## orthorhombic Fe9SiSn2 (#71)
GGA-PBEsol results
density of states within about 0.4 eV of the Fermi level: 0.862 states/eV per atom
spin polarisation near the Fermi level: -21.59 %
shear modulus (Hill average): 50.22 GPa
Young's modulus (Hill average): 137.1 GPa
highest zone-centre vibration of the computed cell: 355.1 cm⁻¹
largest spin moment on one atom: 2.603 μB

## trigonal NiSe2 (#164)
rVV10 results
density of states within about 0.4 eV of the Fermi level: 0.519 states/eV per atom
highest zone-centre vibration of the computed cell: 246.0 cm⁻¹

## trigonal Ag2SSnTe2 (#156)
PET-MAD-S 1.6 (machine-learned potential) results
formation energy: -0.14 eV/atom

## monoclinic AgAl2LiSeTe3 (#8)
PET-OMat-S (machine-learned potential) results
formation energy: -0.60 eV/atom

## trigonal Cl6NaRbTe (#149), -3.6% axial strain along [1-100] at fixed cross-section
HSE results
calculated band gap: 3.91 eV

## Ba2PbF6 (Immm)
GGA-PBEsol results
calculated band gap: 4.88 eV

## monoclinic Al3Ga2O8 (#12), -1% (010) biaxial strain
r²SCAN results
longest distance from Al to its first shell of neighbours: 1.954 Å
strain normal to the (010) plane: 0.651 %

## monoclinic Ca3P4Zn2 (#12)
r²SCAN results
lowest optical phonon at the zone centre (negative if imaginary): 105.1 cm⁻¹

## tetragonal AgBr4Cs5 (#139)
HSE results
calculated smallest direct gap: 1.979 eV

## SrRhAl4Si2 (P4/mmm)
GGA-PBEsol results
resistivity from phonons at 300 K (in the basal plane): 21.37 μΩ cm
resistivity from phonons at 300 K (along c): 35.57 μΩ cm
electron-phonon coupling constant λ: 0.278
electrons' mean free path at 300 K: 11.93 nm

## tetragonal Ca2KRbSb2 (#99)
GGA-PBEsol results
formation energy: -0.81 eV/atom

## trigonal Mo3S2Se6Ti (#156), -1.5% (0001) biaxial strain
rVV10 results
lowest optical phonon at the zone centre (negative if imaginary): 15.68 cm⁻¹

## hexagonal BeNaSb (#187)
r²SCAN results
hole mass (harmonic mean over directions): 0.410 m_e

## trigonal Al3NP2 (#156)
PET-MAD-S 1.6+D3(BJ) (machine-learned potential) results
remark: without LO-TO splitting
highest zone-center phonon: 697 cm-1

## monoclinic BaI2Pt2Sr3 (#6)
r²SCAN results
volume: 33.9 Å³/atom

## tetragonal Au2HgSnTe4 (#121)
MACE-MPA-0 (machine-learned potential) results
remark: without LO-TO splitting
highest zone-center phonon: 138 cm-1

## orthorhombic B2FeRu (#44)
MACE-MPA-0 (machine-learned potential) results
bulk modulus: 197 GPa

## Rb2NbSeCl5 (I4mm), at 6 GPa
r²SCAN results
change in volume: -18.78 %

## Al3P2Sb (I-4m2), -1% biaxial strain in the (001) plane
GGA-PBEsol results
volume: 22.8 Å³/atom

## orthorhombic Hf2N2S (#71), same cell size and shape as Hf2N2Se
HSE03 results
calculated band gap: 2.99 eV

## Cs2Rb3KAt6 (Cm)
optB88-vdW results
volume: 54.8 Å³/atom

## tetragonal CoCu2NPd (#123), -1.5% (001) biaxial strain
GGA-PBEsol results
lowest optical phonon at the zone centre (negative if imaginary): 130.1 cm⁻¹

## gray antimony (Sb), +3% (10-10) biaxial strain
HSE results
remark: without LO-TO splitting
highest zone-center phonon: 169 cm-1
expt.: Sb (R-3m): highest zone-centre phonon 150 cm⁻¹ (at room temperature, by Raman spectroscopy, on crystalline antimony of 99.999% purity)

## rhombohedral Al2B4Hf3 (#155), +1.6% uniaxial deformation along [1-100]
DFT-LDA results
density of states within about 0.2 eV of the Fermi level: 0.122 states/eV per atom
energy relative to the unstrained cell: 2.843 meV/atom
uniaxial stress, positive in tension: 4.754 GPa

## tetragonal Au2Si2Y (#139), +6.75% shear deformation between [110] and [001]
HSE results
lowest optical phonon at the zone centre (negative if imaginary): 50.34 cm⁻¹

## CaGeBr4 (C2/m), on the lattice of CaGeCl4
vdW-DF2 results
remark: without LO-TO splitting
highest zone-center phonon: 241 cm-1

## NaCl-type OSr, -2.4% uniaxial deformation along [111]
LDA (VWN) results
calculated band gap: 3.11 eV
expt.: unstrained OSr (Fm-3m): band gap 5.7 eV

## tetragonal Ga2N4ScY (#123)
r²SCAN results
density: 5.900 g/cm³
mean distance to the nearest neighbour: 2.261 Å
lattice constant a: 4.528 Å
lattice constant c: 4.522 Å
mean distance from the Ga site to its 6 nearest neighbours: 2.263 Å

## monoclinic In3P3S3Tl2 (#6)
HSE results
calculated band gap: 1.19 eV

## hexagonal AlSnZn (#186)
GGA-PBEsol results
density: 5.616 g/cm³
mean distance to the nearest neighbour: 2.674 Å
lattice constant a: 4.311 Å
lattice constant c: 7.756 Å
mean distance from the Al site to its 14 nearest neighbours: 3.306 Å

## B2 MnRh, +1.6% (110) biaxial strain
SCAN+rVV10 results
volume: 13.8 Å³/atom
expt.: unstrained MnRh (Pm-3m): volume 14.10 Å³/atom (diffraction)

## monoclinic AgAuSb4 (#10)
GGA-PBEsol results
bulk modulus: 79 GPa